LDA predicts that Zn7Al (Fm-3m, no. 225) has a mean density of states in a window of roughly ±0.2 eV centred on E_F of 0.267 states/eV per atom.
r2SCAN predicts that CdCo2P2 (I4/mmm, no. 139) (+0.75% biaxial strain in the (100) plane) has a lowest zone-center optical phonon frequency (negative if imaginary) of 111.9 cm⁻¹.
r2SCAN gives BeZn5O6 (P31m) a m_e* of 0.26 m_0.
PBEsol gives ScMnRhPt (F-43m, no. 216) a lowest zone-center optical phonon frequency (negative if imaginary) of 130.2 cm⁻¹.
PBEsol gives OsCu5 (Cmmm) (remark: without LO-TO splitting) a highest phonon wavenumber at q = 0 (without LO–TO splitting) of 250 cm⁻¹.
HSE06 gives Sn2PbSTe2 (Cm, no. 8) a calculated band gap of 0.22 eV.
LDA predicts that MgSrZnN2 (I4mm, no. 107) has a calculated band gap of 0.00 eV.
r2SCAN gives CdMn2ZrO6 (R3, no. 146) an E_f of -2.37 eV per atom.
SCAN predicts that ordered Si0.5Ge0.1Sn0.4 (I-4m2, no. 119) (at 2 GPa) has a cell volume per atom of 25.3 A^3/atom.
HSE06 predicts that YLi4Ag (F-43m) has a cell volume per atom of 18.9 A^3/atom.
PBEsol predicts that hexagonal WC (+3% biaxial strain in the (11-20) plane) has a mean density of states in a window of roughly ±0.2 eV centred on E_F of 0.139 states/eV per atom, an E_strain of 50.58 meV per atom and an average in-plane normal stress (+ tensile, − compressive) of 25.31 GPa.
rigid-ion Morse (force field) predicts that ZrTi2GeO8 (Pmmm, no. 47) (remark: doubtful: the cell and its end members may not have kept one structure) has a mixing energy relative to Zr3GeO8 and Ti3GeO8 in the Pmmm structure of 23.29 meV per atom.
HSE06 gives CdZn3SSe3 (P3m1) a calculated band gap of 1.87 eV.
LDA gives Ti3Co2Cu3 (P-62m, no. 189) (remark: doubtful: it includes the strain energy of another functional's geometry) an E_f of -0.24 eV per atom.
rVV10 gives H2P2ZrO6 (P-3, no. 147) a cell volume per atom of 12.6 A^3/atom. When H2P2ZrO6 (P-3m1) is measured, the volume is 12.89 Å³/atom (diffraction).
HSE06 predicts that LaYMn2Co2P4 (C222, no. 21) has an E_f of -0.62 eV per atom.
rVV10 gives Nb2SnSe6 (P-3m1, no. 164) a mean density of states in a window of roughly ±0.2 eV centred on E_F of 0.546 states/eV per atom, a G_VRH of 23.21 GPa, a Young's modulus E in the Hill approximation of 58.39 GPa, an elastic tensor component C11 of 113.1 GPa, an elastic tensor component C12 of 28.45 GPa and an elastic tensor component C13 of 16.32 GPa.
SevenNet-l3i5 (machine-learned potential) predicts that HfSiO4 (I41/amd, no. 141) has a cell volume per atom of 11.0 A^3/atom. When it is measured, the volume is 10.73 Å³/atom (diffraction).
r²SCAN+rVV10 gives Mn3Ga2Al (Cmmm, no. 65) a calculated band gap of 0.00 eV.
sX-LDA gives CuGeF6 (P-1, no. 2) (-1% biaxial strain in the (001) plane) a calculated band gap of 7.64 eV.
SevenNet-0 (machine-learned potential) predicts that Bi2TlO4F (C2/m, no. 12) has a cell volume per atom of 15.1 A^3/atom.
HSE06 gives B-type Sc2O3 (C2/m) (+0.75% uniaxial strain along [001]) a calculated min. direct gap of 5.514 eV. In experiments on unstrained Sc2O3 (Ia-3), the band gap is 6.3 eV.
PBEsol predicts that TaCdAg (P4/nmm, no. 129) (remark: without LO-TO splitting) has a highest phonon wavenumber at q = 0 (without LO–TO splitting) of 167 cm⁻¹.
PBEsol predicts that NaCaInF6 (P3, no. 143) has a m_e* of 0.56 m_0.
PBEsol gives Rb2HfBr4I2 (C2/m, no. 12) a cell volume per atom of 36.4 A^3/atom.
MACE-MPA-0 (machine-learned potential) predicts that MgAg2SnTe4 (I-4, no. 82) (remark: without LO-TO splitting) has a highest phonon wavenumber at q = 0 (without LO–TO splitting) of 215 cm⁻¹.
r2SCAN gives MgSeO4 (Pmn21, no. 31) a m_e* of 0.51 m_0.
HSE06 predicts that TiTaRe2 (Pmmm, no. 47) has an E_f of -0.36 eV per atom.
r²SCAN-L predicts that LaAu2Zn2 (I4/mmm, no. 139) (+0.5% uniaxial strain along [001]) has a cell volume per atom of 21.1 A^3/atom.
PBEsol gives SrCaSc4O8 (F-43m, no. 216) an ε_∞ (isotropic average) of 4.144, a direction-averaged n(0) of 2.036 and an extraordinary minus ordinary refractive index of 0.000.
PET-OMat-S (machine-learned potential) predicts that VTaNb (P3m1) has an E_f of 0.06 eV per atom.
PBEsol predicts that Mg2Bi2S4IBr (Cm) has a calculated band gap of 2.08 eV.